Simulation summary

When HfSSe [P2_1/m] is calculated with r2SCAN+rVV10, the F_vib(50 K) is 32 meV atom⁻¹, the F_vib(100 K) is 28 meV atom⁻¹, the F_vib(200 K) is 9 meV atom⁻¹, the F_vib(298 K) is -21 meV atom⁻¹, the F_vib(600 K) is -155 meV atom⁻¹ and the F_vib(1000 K) is -392 meV atom⁻¹.
We ran r2SCAN and r2SCAN+rVV10 on GaInSe2Te2Zn [C2] and found that its electronic contribution to the dielectric constant is 7.80, its ionic dielectric constant is 3.09, its optical refractive index is 2.79, its double refraction is 0.055, its R (below Eg) is 0.223 and its electronic polarizability αe is 33.4 Å³ per formula unit.
When δ1-molybdenum mononitride is calculated with r2SCAN meta-GGA, the most intense Raman peak is 506 cm-1.
In experiments on Cu3VSe4 (P-43m), the highest zone-centre phonon is 343.3 cm⁻¹ (nanostructure, Raman). We ran r2SCAN meta-GGA on Cu3VSe4 [P-43m] (remark: without LO-TO splitting) and found that its highest optical phonon frequency at Γ is 350 cm-1.